Simulation summary

| compound | space group | system | measured | theory | volume per atom [Å^3/atom] |
|---|---|---|---|---|---|
| BeCu4S5 | R3m, rhombohedral | - | - | MACE-MPA-0 (machine-learned potential) | 17 |
| CaPtAl2 | Cmcm, orthorhombic | - | - | HSE06 hybrid DFT | 20 |
| Cu2SiSe3 | Cc | -1.6% biaxial strain in the (010) plane | - | GGA-PBEsol | 20 |
| L12 Pt3Sn | Pm-3m, cubic | uniaxially strained by +1% along [111] | unstrained Pt3Sn (Pm-3m): volume 16.00 Å³/atom (diffraction) | revTPSS | 16 |
| La2Cu2AlGa5 | Amm2, orthorhombic | uniaxially strained by -1.2% along [001] | - | HSE06 hybrid DFT | 19 |
| Cs2U2O7 | C2/m | - | - | PET-OMat-S (machine-learned potential) | 21 |
| La2Mo2C3 | C2/m | - | - | optPBE-vdW | 17 |
| Pt3Se | Cmcm, orthorhombic | - | - | r2SCAN meta-GGA | 17 |
| LaCoAl6 | P4/mmm, tetragonal | - | - | GGA-PBEsol | 18 |
| TiNi4Al5 | P4/mmm, tetragonal | (001) biaxial strain, ε = +2% | - | TPSS | 13 |
| Ta4Nb7 | P-1, triclinic | at 3 GPa | - | r2SCAN meta-GGA | 18 |
| Cd2Al2SiGeO8F2 | C2 | - | - | r2SCAN meta-GGA | 11 |